| Crystal | Space group | System | Theory | Remark | Result | expt. |
|---|---|---|---|---|---|---|
| NiFe | P2/m | (001) surface, 6.2 Å film | PBE | - | average DOS within approximately ±0.2 eV of the Fermi level 0.923 states/eV per atom; spin polarization near EF -65.74 %; largest local spin magnetic moment μ_spin 2.813 μB | - |
| Al9NbTaTi | No. 8 | - | PBEsol | - | atomic volume 15.6 Å3/atom | - |
| orthorhombic PtSi | Pnma | (010) surface, 10.8 Å film | AM05 | doubtful: it includes the strain energy of another functional's geometry | surface energy 1.66 J/m2 | - |
| Hf3Mo2N6W | No. 143 | - | r2SCAN | doubtful: it includes the strain energy of another functional's geometry | alloy formation enthalpy from the P-6 parent compounds HfWN2 and HfMoN2 -6.901 meV/atom | - |
| CoNiSi4 | R-3m | neutral Co vacancy, 24-atom cell, from the pure elements | LDA | doubtful: it includes the strain energy of another functional's geometry | formation energy 3.10 eV | - |
| defect chalcopyrite zinc thiogallate | - | neutral Zn-site vacancy, 35-atom simulation cell | PBEsol | - | avg. 1NN radial relaxation around the defect (+ outward, − inward) -0.118 Å; maximum host-atom displacement 0.127 Å | - |
| ordered Hf0.5Ti0.5O2(010) | No. 7 | 10.0 Å thick layer | PBEsol | doubtful: it includes the strain energy of another functional's geometry | surface energy 1.60 J/m2 | - |
| GePd6Si2 | No. 157 | neutral Si-site vacancy, 27-atom host supercell, chemical potentials taken from the elemental phases | r2SCAN | - | formation energy 1.61 eV | - |
| CoSi2 (cobalt disilicide) | No. 166 | (111) biaxial strain, ε∥ = -2.25% | revPBE | - | average DOS within approximately ±0.4 eV of the Fermi level 0.349 states/eV per atom | - |
| CaB6 (calcium hexaboride) | No. 221 | (110) surface plane, 5.8 Å thick layer | PBEsol | - | surface energy 3.04 J/m2 | - |
| Ge2Sb2Te5 (GST) | No. 2 | - | PET-OMat-S (machine-learned potential) | - | ΔEf -0.08 eV/atom | Ge2Sb2Te5 (layered tetradymite-like, P-3m1): formation enthalpy = -96.16 kJ/mol (298 K, silver-saturated, extrapolated from 455-505 K, EMF of galvanic cells) |
| In3W | No. 225 | - | PBE | doubtful: the cell and its end members may not have kept one structure | mixing enthalpy (reference states: W and In, both in space group Im-3m) 919.5 meV/atom | - |
| LiAlS2 (lithium aluminum disulfide) | No. 156 | neutral Al-site vacancy, 36-atom simulation cell | PBE | doubtful: the moment doesn't fit the electron count, so bands are partly filled on this k-mesh | net magnetic moment of the simulation cell (spin only) 2.033 μB; largest local spin magnetic moment μ_spin 0.597 μB | - |
| Ge3Hf2N8Si | No. 8 | - | PBEsol | doubtful | ΔEf -0.69 eV/atom | - |
| Nb2W3 | C2/m | (110) surface, 8.5 Å film | AM05 | - | average DOS within approximately ±0.2 eV of the Fermi level 0.679 states/eV per atom | - |
| Cd3Mg3S5Se | No. 156 | neutral Se on the S site (site 2 of 5), 36-atom simulation cell | HSE06@PBE | - | computed largest gap near EF 2.429 eV; computed energy of the lowest unoccupied state relative to the highest occupied state 2.429 eV | - |
| Ga3AlSb4 | Cm | (010) surface, 8.7 Å film | PBEsol | - | valence band maximum below the vacuum level 4.62 eV | - |
| thortveitite-type indium germanate(110) | - | 5.2 Å thick layer | PBEsol | - | surface energy 0.98 J/m2 | - |
| C3HfTa2 | No. 164 | - | PET-MAD-S 1.6 (machine-learned potential) | - | lowest zone-center optical phonon frequency (negative if imaginary) 97.77 1/cm | - |
| ordered InTe0.75S0.25 | - | isolated sheet | r2SCAN | - | ΔEf -0.50 eV/atom | - |
| WSiC2 | R3m | Sb substituting for Si, 1 in 7 | PBEsol | - | average DOS within approximately ±0.4 eV of the Fermi level 0.435 states/eV per atom | - |
| BC5Hf3Ta3 | No. 1 | - | PBEsol | - | unit cell dimension a 3.205 Å; lattice parameter b 6.431 Å; cell length c 7.173 Å | - |
| WNb | - | (100) film, about 10 Å thick, with Ta for the outermost Nb | PBE | - | average DOS within approximately ±0.2 eV of the Fermi level 1.205 states/eV per atom | - |
| ordered Ga0.5Al0.5P | No. 160 | neutral P-site vacancy (next to 1 Al and 3 Ga), 32-atom simulation cell | HSE06 | doubtful | net magnetic moment of the simulation cell (spin only) 0.250 μB; largest local spin magnetic moment μ_spin 0.031 μB | - |
| ordered In0.5Ga0.5Se | - | neutral Ga-site vacancy in a sheet, 48-atom simulation cell | r2SCAN | - | work function φ 5.65 eV | - |
| SeTe2Zn3(11-20) | No. 156 | 8.4 Å thick layer | Stillinger-Weber (force field) | - | surface energy 0.75 J/m2 | - |
| CuPt-ordered Al0.5Ga0.5As | No. 160 | - | HSE06@PBE | - | computed Eg^dir 1.341 eV | - |
| cubic Ag2O | Pn-3m | F substituting for O, 1 in 8 | PBE | - | unit cell dimension a 4.865 Å; avg. dopant–NN distance (4 neighbors) 2.261 Å; change in cell volume per atom 3.317 % | - |
| BiS3Sb | No. 11 | isolated sheet, 2-layer-thick film | LDA (VWN) | doubtful | directionally averaged hole effective mass (harmonic mean) 1.515 m₀ | - |
| 2H beta-gallium selenide | - | - | PBEsol+D3(BJ) | - | ΔEf -0.52 eV/atom | GaSe (P-6m2): formation enthalpy = -159 kJ/mol (298 K) |
| AlAsGa2In3N5 | No. 156 | - | PBEsol | - | computed band gap 0.00 eV | - |
| Si2CGe | P3m1 | (11-20) surface, 3.4 Å film | PBEsol | - | work function φ 4.54 eV | - |